PBE gives TaTi7SiC3 (Cm) (shear strain of +1.5% between the [001] and [010] directions) a calculated band gap of 0.00 eV.
GLLB-SC predicts that ScF3 (scandium(III) fluoride) (R-3c) (fixed InF3 cell) has a calculated band gap of 11.05 eV.
HSE06 gives ordered Ba0.5Ca0.5Mg2P2 (P2/m) a calculated band gap of 1.91 eV.
rev-vdW-DF2 predicts that ordered GeS0.125Se0.875 (Pm) (under biaxial strain of +2.4% in the (001) plane) has a calculated band gap of 0.94 eV.
B3LYP gives BiLi2AsF12 (P-1) a calculated band gap of 5.03 eV.
PBE gives GeSi5 (Imm2) (shear strain of +2.4% between the [100] and [001] directions) a calculated band gap of 0.43 eV.
LDA gives ordered In0.25Al0.75P0.25As0.75 (Pm) (-2.4% strain along the [001] axis, no transverse cell relaxation) a calculated band gap of 1.05 eV.
r2SCAN+rVV10 gives Mo3NbS8 (Imm2) (under biaxial strain of -0.5% in the (001) plane) a calculated band gap of 0.00 eV.
PBE predicts that ordered InGa0.5Al0.5S3 (Cm) (under biaxial strain of +3% in the (010) plane) has a calculated band gap of 1.05 eV.
HSE06@PBE gives matlockite-type lanthanum oxide chloride (biaxially strained by +3% in the (001) plane, cell otherwise fixed) a calculated band gap of 6.80 eV.
PBEsol gives Si2CGe (Cm) (under biaxial strain of +1.2% in the (010) plane) a calculated band gap of 0.00 eV.
PBEsol gives Pb3GeSi2N8 (Pm) a calculated band gap of 0.00 eV.
revPBE predicts that CrPdO2 (C2/m) (+1.5% [010] uniaxial strain) has a calculated band gap of 0.00 eV. Experimentally, unstrained CrPdO2 (delafossite, paramagnetic, R-3m) has a band gap of 0 eV (metallic, no gap).
HSE06@PBE predicts that ordered MoS0.25Se1.5Te0.25 (Pm) (+1.5% [010] uniaxial strain) has a calculated band gap of 1.02 eV.
LDA gives NiW2 (Fm-3m) a calculated band gap of 0.00 eV.
RPBE gives ordered Na0.5Li0.5S (P6_3/mmc) (under biaxial strain of +1.5% in the (0001) plane) a calculated band gap of 1.09 eV.
PBE predicts that NbHfSi2O8 (P2) (-1.2% [100] uniaxial strain) has a calculated band gap of 0.00 eV.
PBEsol gives Sc12MnCoTe4 (P-62m) (at 2 GPa) a calculated band gap of 0.00 eV.
HSE06 gives HgMgSeTe (Pmm2) a calculated band gap of 1.25 eV.
LDA gives Nb2TaCrN4 (R-3m) a calculated band gap of 0.00 eV.
LDA gives ordered Hf0.25Zr0.75O2 (Pmm2) (biaxially strained by +2% in the (100) plane, cell otherwise fixed) a calculated band gap of 3.94 eV.
vdW-DF-cx gives BiRuAl2O6 (R3) (at 5 GPa) a calculated band gap of 0.00 eV.
HSE06 gives ordered Sn0.125Si0.375Ge0.5 (Cc) a calculated band gap of 0.65 eV.
r²SCAN gives ordered Cd2PbS2.5Te0.5 (P3m1) a calculated band gap of 1.13 eV.
WC predicts that LuInO3 (C2/m) (on the lattice of LuGaO3) has a calculated band gap of 2.78 eV.
HSE06 gives AlScSi2O7 (C2) (under biaxial strain of +1.5% in the (100) plane) a calculated band gap of 6.51 eV.
SCAN gives bismuthinite (Bi2S3) (Pnma) a calculated band gap of 1.53 eV. Measurements on it find a band gap of 1.3 eV (direct).
HSE06@PBE gives C-type lutetium disilicate (biaxially strained by +3% in the (001) plane, cell otherwise fixed) a calculated band gap of 6.16 eV. Experiment gives unstrained Lu2Si2O7 (C2/m) an optical gap of 7.15 eV (10 K, exciton peak in synchrotron VUV luminescence excitation).
HSE06@PBE predicts that Ta2O5 (C2/m) (+1.6% uniaxial strain along [010], other dimensions held) has a calculated band gap of 4.93 eV. Experimentally, unstrained Ta2O5 (phase not stated) has a band gap of 3.9 eV.
PBE gives wurtzite CdS (P63mc) (+4.5% shear strain between [11-20] and [0001]) a calculated band gap of 1.05 eV. Measurements on unstrained CdS (P63mc) find a band gap of 2.42 eV.
HSE06 gives ScTaO4 (scandium orthotantalate) (I-4m2) a calculated band gap of 4.17 eV.
LDA predicts that BiAgAuPd (R-3m) (pressure: 10 GPa) has a calculated band gap of 0.00 eV.